Relaxed structures from a DFT study of interstitial Mo in CdS (P63mc)

They can include metastable forms and reference structures, such as a clean host or a free molecule. Learned potentials proposed many of the starting structures, and made any amorphous part.

A periodic cell (Cd24MoS24, charge +4, atomic moments summing to 1.8 μB), relaxed in r2SCAN+rVV10 with forces of up to 0.12 eV/Å left:
49
Lattice="8.2872 0 -6.7361 -4.1436 7.1769 -6.7361 4.1436 7.1769 6.7361" pbc="T T T"
Mo 4.55 6.996 -12.415
Cd 4.246 4.589 -9.882
S 1.917 8.356 -7.579
S 6.223 8.487 -7.58
S 4.231 4.794 -7.448
Cd 4.114 2.4 -6.655
Cd 2.168 6.033 -6.682
Cd 6.224 6.124 -6.683
Cd 4.037 9.37 -6.715
Cd -0.095 9.556 -6.626
Cd 8.224 9.756 -6.642
S 8.276 1.979 -4.561
S -2.157 5.983 -4.387
S 6.59 13.239 -4.378
S 6.208 5.896 -4.188
S 2.16 6.099 -4.182
S 4.209 9.445 -4.218
S 4.093 2.408 -4.118
S 8.203 9.516 -4.144
S 0.047 9.623 -4.103
Cd 4.568 11.803 -3.586
Cd 0.194 4.807 -3.485
Cd 10.277 8.338 -3.37
Cd 6.111 1.193 -3.326
Cd 4.134 4.793 -3.264
Cd 8.286 4.877 -3.343
Cd -1.988 8.456 -3.306
Cd 6.196 8.243 -3.218
Cd 2.113 8.442 -3.229
Cd 2.481 12.996 -1.207
S -0.024 5.043 -0.981
S 4.542 11.764 -1.019
S 8.104 4.587 -0.856
S 10.338 8.361 -0.804
S 4.028 4.75 -0.737
S 6.253 8.246 -0.692
S 1.996 8.539 -0.721
S 1.907 1.043 -0.576
S 0.028 12.325 -0.615
Cd -0.131 2.707 -0.377
Cd 9.955 5.975 -0.13
Cd 2.055 6.122 0.012
Cd 6.108 5.867 0.111
Cd 4.181 9.484 0.052
S 2.088 5.935 2.563
S 4.068 9.583 2.612
S 6.422 5.912 2.745
Cd 6.157 8.393 3.265
Cd 4.17 4.837 3.371

A periodic cell (Cd24MoS24, charge +2, atomic moments summing to 3.4 μB), relaxed in r2SCAN+rVV10:
49
Lattice="8.2872 0 -6.7361 -4.1436 7.1769 -6.7361 4.1436 7.1769 6.7361" pbc="T T T"
Mo 4.142 7.3 -12.451
Cd 6.271 8.495 -10.008
S 4.192 4.636 -7.498
S 1.995 8.315 -7.535
S 6.167 8.41 -7.517
Cd 6.105 12.801 -6.893
Cd 2.181 5.944 -6.703
Cd 6.093 6.049 -6.66
Cd -0.104 9.459 -6.698
Cd 4.05 9.508 -6.7
Cd 4.206 2.256 -6.578
Cd 8.321 9.412 -6.63
S -2.255 6.121 -4.342
S 6.435 13.274 -4.309
S 8.292 2.47 -4.22
S 2.083 6.058 -4.193
S 0.057 9.527 -4.191
S 4.232 9.622 -4.186
S 4.064 2.387 -4.058
S 6.148 5.992 -4.149
S 8.367 9.484 -4.096
Cd -0.026 4.927 -3.482
Cd 4.215 12.017 -3.461
Cd 8.256 4.885 -3.36
Cd 0.052 11.913 -3.42
Cd 6.182 1.308 -3.288
Cd 4.089 4.804 -3.287
Cd 2.169 8.435 -3.319
Cd 6.242 8.369 -3.294
Cd 8.325 11.841 -3.264
Cd 1.966 1.233 -3.234
Cd 10.445 8.335 -3.201
S -0.044 5.142 -0.946
S 0.011 11.762 -0.879
S 4.334 11.887 -0.922
S 4.073 4.689 -0.756
S 8.102 4.707 -0.837
S 6.285 8.325 -0.765
S 2.157 8.406 -0.794
S 1.823 1.096 -0.627
S 10.557 8.258 -0.584
Cd 2.205 12.84 -0.204
Cd -0.03 2.898 -0.067
Cd 6.094 5.961 0.078
Cd 2.128 6.053 0.073
Cd 4.237 9.53 0.068
S 2.108 5.985 2.613
S 6.252 6.044 2.617
S 4.101 9.669 2.614

A periodic cell (Cd24MoS24, charge +1, atomic moments summing to 4.2 μB), relaxed in r2SCAN+rVV10:
49
Lattice="8.2872 0 -6.7361 -4.1436 7.1769 -6.7361 4.1436 7.1769 6.7361" pbc="T T T"
Mo 4.155 7.016 -12.295
S 4.172 4.829 -7.578
S 6.244 8.434 -7.55
S 1.994 8.387 -7.526
Cd 4.095 2.437 -6.76
Cd -1.704 5.95 -6.839
Cd 2.132 6.011 -6.709
Cd 6.217 6.041 -6.746
Cd 4.115 9.482 -6.714
Cd 8.277 9.702 -6.722
S 8.28 2.163 -4.295
S 6.214 13.172 -4.269
S 4.128 2.441 -4.232
S 6.23 5.927 -4.226
S -2.014 5.971 -4.212
S 2.084 6.03 -4.19
S 4.176 9.508 -4.2
S 8.252 9.565 -4.205
S 0.041 9.676 -4.113
Cd 8.274 4.662 -3.491
Cd 2.114 1.209 -3.356
Cd 0.079 4.745 -3.384
Cd 4.135 4.814 -3.357
Cd 6.233 8.301 -3.352
Cd 4.163 11.898 -3.434
Cd 6.087 1.209 -3.29
Cd -1.95 8.388 -3.316
Cd 2.085 8.402 -3.319
Cd 8.3 11.907 -3.338
Cd 0.037 12.06 -3.231
S 8.118 4.646 -0.943
S 0.011 4.88 -0.85
S 10.284 8.411 -0.898
S 4.339 11.837 -0.898
S 2.093 1.211 -0.814
S 4.088 4.809 -0.83
S 6.229 8.318 -0.826
S 2.027 8.434 -0.788
S 0.013 12.184 -0.644
Cd -0.045 2.511 -0.188
Cd 10.021 5.979 -0.188
Cd 6.151 5.949 0.034
Cd 2.079 6.044 0.043
Cd 4.167 9.48 0.035
Cd 4.11 2.465 0.089
S 2.066 5.927 2.58
S 6.247 5.986 2.567
S 4.148 9.53 2.562
Cd 2.033 8.358 3.304

A periodic cell (Cd24MoS24, charge +2, net moment 2 μB), relaxed in DD-RSH-CAM:
49
Lattice="8.2872 0 -6.7361 -4.1436 7.1769 -6.7361 4.1436 7.1769 6.7361" pbc="T T T"
Mo 4.203 7.14 -12.66
S 1.958 8.312 -7.56
S 4.211 4.689 -7.498
S 6.223 8.517 -7.498
Cd 2.181 5.949 -6.697
Cd 6.133 6.126 -6.713
Cd -0.096 9.538 -6.661
Cd 4.023 9.467 -6.698
Cd 4.249 2.277 -6.644
Cd 8.328 9.675 -6.624
S 8.308 2.163 -4.393
S 6.442 13.22 -4.395
S -2.257 6.129 -4.285
S 6.179 5.935 -4.204
S 2.059 6.044 -4.191
S 4.224 9.568 -4.191
S 4.108 2.376 -4.123
S 8.363 9.506 -4.105
S 0.06 9.627 -4.137
Cd 8.243 4.68 -3.516
Cd -0.063 4.877 -3.523
Cd 4.245 11.982 -3.502
Cd 2.022 1.214 -3.3
Cd 6.17 1.201 -3.334
Cd 4.091 4.784 -3.339
Cd 6.267 8.316 -3.341
Cd 2.134 8.426 -3.319
Cd -1.967 8.468 -3.254
Cd 8.312 11.855 -3.256
Cd 0.05 12.015 -3.313
S 8.002 4.609 -0.978
S -0.063 5.104 -0.98
S 4.352 11.87 -0.953
S 4.016 4.738 -0.803
S 6.313 8.312 -0.801
S 2.088 8.489 -0.787
S 1.866 1.169 -0.7
S 10.568 8.22 -0.677
S -0.045 12.14 -0.711
Cd -0.034 2.834 -0.172
Cd 9.993 5.713 -0.182
Cd 2.393 12.999 -0.114
Cd 6.063 5.941 0.021
Cd 2.062 6.106 0.02
Cd 4.254 9.501 0.022
S 2.06 5.917 2.568
S 6.271 6.007 2.57
S 4.122 9.612 2.569
Cd 2.14 8.292 3.457

A periodic cell (Cd24MoS24, charge +1, net moment 1 μB), relaxed in DD-RSH-CAM:
49
Lattice="8.2872 0 -6.7361 -4.1436 7.1769 -6.7361 4.1436 7.1769 6.7361" pbc="T T T"
Mo 4.232 7.094 -12.703
Cd 4.172 4.665 -9.948
S 1.985 8.346 -7.556
S 6.201 8.476 -7.513
S 4.196 4.685 -7.445
Cd 2.168 5.982 -6.7
Cd 6.149 6.095 -6.703
Cd -0.115 9.521 -6.697
Cd 4.048 9.509 -6.698
Cd 8.297 9.646 -6.657
S 8.301 2.247 -4.355
S 6.434 13.201 -4.286
S 6.196 5.934 -4.183
S 2.06 6.03 -4.185
S -2.28 6.09 -4.243
S 0.033 9.592 -4.169
S 4.198 9.573 -4.181
S 4.109 2.361 -4.121
S 8.333 9.508 -4.129
Cd 8.275 4.693 -3.466
Cd -0.098 4.899 -3.529
Cd 4.267 12 -3.5
Cd 0.038 11.983 -3.354
Cd 2.01 1.215 -3.286
Cd 6.201 1.205 -3.345
Cd 4.103 4.772 -3.346
Cd 6.245 8.321 -3.342
Cd -2.011 8.433 -3.293
Cd 2.109 8.417 -3.328
S -0.051 5.085 -0.976
S 8.092 4.676 -0.922
S 4.343 11.883 -0.94
S 4.055 4.743 -0.806
S 6.289 8.324 -0.802
S 2.083 8.468 -0.795
S -0.037 12.036 -0.799
S 1.871 1.19 -0.722
S 10.54 8.294 -0.731
Cd -0.036 2.801 -0.158
Cd 10.102 5.787 -0.11
Cd 2.348 12.987 -0.142
Cd 6.105 5.949 0.029
Cd 2.074 6.081 0.008
Cd 4.227 9.516 0.02
Cd 8.385 9.444 0.089
S 2.07 5.941 2.549
S 6.268 6.004 2.572
S 4.119 9.626 2.557
Cd 2.124 8.319 3.437

A periodic cell (Cd24MoS24, charge +1, net moment 5 μB), relaxed in DD-RSH-CAM:
49
Lattice="8.2872 0 -6.7361 -4.1436 7.1769 -6.7361 4.1436 7.1769 6.7361" pbc="T T T"
Mo 4.147 7.202 -12.02
S 4.166 4.762 -7.574
S 2.025 8.356 -7.568
S 6.213 8.4 -7.57
Cd 2.114 5.971 -6.76
Cd 6.196 6.013 -6.759
Cd 4.108 9.52 -6.759
S 4.105 2.421 -4.2
S 8.288 2.403 -4.234
S -2.055 5.979 -4.226
S 2.097 6.01 -4.232
S 6.196 5.976 -4.232
S 4.164 9.537 -4.232
S 8.285 9.529 -4.203
S 0.048 9.604 -4.187
S 6.215 13.156 -4.239
Cd 0.076 4.783 -3.419
Cd 4.141 4.807 -3.354
Cd 8.27 4.837 -3.415
Cd 6.213 8.348 -3.36
Cd 2.099 8.375 -3.354
Cd 10.359 8.376 -3.352
Cd 4.128 11.902 -3.416
Cd 2.078 1.197 -3.333
Cd 6.126 1.248 -3.333
Cd -1.978 8.425 -3.335
Cd 8.296 11.871 -3.342
Cd 0.021 11.981 -3.325
S 8.172 4.722 -0.884
S 0.014 4.914 -0.885
S 4.248 11.878 -0.883
S 2.038 1.176 -0.786
S 4.112 4.776 -0.827
S 6.228 8.336 -0.831
S 2.076 8.401 -0.825
S 10.366 8.363 -0.805
S -0.001 11.999 -0.777
Cd -0.014 2.572 -0.149
Cd 10.195 5.897 -0.135
Cd 2.24 13.059 -0.115
Cd 4.117 2.396 0.019
Cd 2.104 6.027 0.034
Cd 6.161 5.967 0.031
Cd 4.171 9.51 0.03
Cd 0.003 9.581 0.001
Cd 8.273 9.552 0.004
S 2.091 5.981 2.564
S 6.231 5.99 2.563
S 4.147 9.564 2.56

A periodic cell (Cd24MoS24, charge +1, net moment 3 μB), relaxed in DD-RSH-CAM with forces of up to 0.22 eV/Å left:
49
Lattice="8.2872 0 -6.7361 -4.1436 7.1769 -6.7361 4.1436 7.1769 6.7361" pbc="T T T"
Mo 4.5 7.207 -11.351
Cd 4.213 4.627 -9.898
Cd 6.305 8.394 -9.691
S 2.022 8.421 -7.466
S 4.155 4.785 -7.438
S 6.253 8.391 -7.238
Cd 8.179 2.418 -6.883
Cd 2.075 6.018 -6.696
Cd -0.111 9.543 -6.666
Cd 4.109 9.583 -6.658
Cd 6.24 5.944 -6.619
S -2.002 5.764 -4.44
S 8.066 2.392 -4.327
S 4.02 2.439 -4.207
S 2.095 6.048 -4.171
S 8.271 9.547 -4.154
S 6.398 13.331 -4.191
S 6.248 5.924 -4.101
S -0.064 9.53 -4.141
S 4.157 9.619 -4.138
Cd 0.128 4.732 -3.374
Cd 6.198 8.333 -3.371
Cd 4.209 12.02 -3.422
Cd 4.127 4.805 -3.33
Cd 8.351 4.774 -3.31
Cd 2.068 8.447 -3.338
Cd 6.017 1.378 -3.207
S 2 1.196 -0.867
S -0.023 4.819 -0.878
S 10.285 8.354 -0.909
S -0.029 11.936 -0.938
S 4.238 11.967 -0.913
S 4.131 4.743 -0.798
S 8.319 4.768 -0.794
S 2.069 8.383 -0.812
S 6.198 8.351 -0.84
Cd 2.095 13.092 -0.288
Cd 4.151 9.582 -0.053
Cd 2.066 5.978 -0.042
Cd 6.211 5.963 -0.043
Cd 10.401 5.998 -0.044
Cd 8.255 9.525 0.008
Cd 0.081 9.641 0.07
S 2.072 5.944 2.489
S 6.263 5.976 2.505
S 4.106 9.566 2.486
Cd 4.17 4.774 3.261
Cd 2.065 8.327 3.301
Cd 6.142 8.361 3.328

A periodic cell (Cd24MoS24, charge +1, net moment 5 μB), relaxed in HSE06:
49
Lattice="8.2872 0 -6.7361 -4.1436 7.1769 -6.7361 4.1436 7.1769 6.7361" pbc="T T T"
Mo 4.155 7.191 -11.907
S 4.174 4.759 -7.531
S 2.036 8.359 -7.533
S 6.214 8.404 -7.526
Cd 2.117 5.973 -6.729
Cd 6.203 6.015 -6.719
Cd 4.111 9.54 -6.722
Cd -0.035 9.567 -6.705
Cd 8.304 9.575 -6.703
S 4.107 2.412 -4.174
S 8.289 2.413 -4.185
S -2.049 5.978 -4.186
S 2.101 6.008 -4.203
S 6.197 5.982 -4.195
S 8.297 9.528 -4.172
S 0.039 9.593 -4.174
S 4.162 9.551 -4.197
S 6.219 13.152 -4.186
Cd 0.082 4.776 -3.381
Cd 8.28 4.856 -3.374
Cd 4.11 11.918 -3.377
Cd 2.064 1.196 -3.316
Cd 6.127 1.253 -3.294
Cd 4.142 4.798 -3.334
Cd -1.978 8.426 -3.284
Cd 2.095 8.38 -3.34
Cd 6.214 8.359 -3.338
Cd 10.371 8.368 -3.313
Cd 8.303 11.857 -3.292
Cd 0.013 11.967 -3.319
S 2.038 1.176 -0.773
S 8.198 4.74 -0.845
S 4.115 4.773 -0.805
S 0.01 4.889 -0.849
S 6.228 8.345 -0.807
S 2.081 8.396 -0.808
S 10.378 8.358 -0.77
S 4.232 11.902 -0.846
S 0 11.977 -0.773
Cd -0.007 2.554 -0.083
Cd 10.23 5.897 -0.073
Cd 2.208 13.071 -0.082
Cd 2.1 6.025 0.043
Cd 6.164 5.972 0.043
Cd 4.17 9.523 0.043
Cd 8.285 9.539 0.032
S 2.093 5.986 2.576
S 6.219 5.991 2.576
S 4.142 9.566 2.575

A periodic cell (Cd24MoS24, charge +1, net moment 5 μB), relaxed in DD-RSH-CAM:
49
Lattice="8.2872 0 -6.7361 -4.1436 7.1769 -6.7361 4.1436 7.1769 6.7361" pbc="T T T"
Mo 4.157 7.19 -11.906
S 4.174 4.755 -7.53
S 2.032 8.362 -7.532
S 6.213 8.404 -7.525
Cd 2.12 5.975 -6.729
Cd 6.2 6.014 -6.72
Cd 4.109 9.54 -6.724
Cd 8.303 9.58 -6.706
S 4.101 2.411 -4.173
S 8.296 2.423 -4.184
S -2.036 5.979 -4.186
S 2.102 6.011 -4.204
S 6.197 5.981 -4.196
S 8.298 9.524 -4.174
S 0.035 9.593 -4.176
S 4.161 9.551 -4.2
S 6.213 13.148 -4.185
Cd 0.083 4.775 -3.384
Cd 8.283 4.859 -3.374
Cd 4.109 11.919 -3.381
Cd 2.06 1.194 -3.308
Cd 6.126 1.258 -3.294
Cd 4.141 4.799 -3.337
Cd -1.981 8.424 -3.286
Cd 2.093 8.382 -3.343
Cd 6.212 8.359 -3.341
Cd 10.372 8.367 -3.307
Cd 8.306 11.853 -3.293
Cd 0.012 11.966 -3.314
S 0.011 4.906 -0.854
S 4.246 11.893 -0.851
S 2.026 1.168 -0.762
S 8.19 4.738 -0.847
S 4.117 4.77 -0.806
S 6.229 8.345 -0.809
S 2.079 8.397 -0.811
S 10.387 8.356 -0.761
S 0.002 11.986 -0.766
Cd -0.009 2.57 -0.082
Cd 10.225 5.894 -0.07
Cd 2.22 13.06 -0.083
Cd 4.101 2.387 0.027
Cd 2.104 6.027 0.041
Cd 6.162 5.974 0.043
Cd 4.169 9.519 0.042
Cd 8.289 9.535 0.031
S 2.098 5.988 2.576
S 6.215 5.992 2.578
S 4.142 9.562 2.576
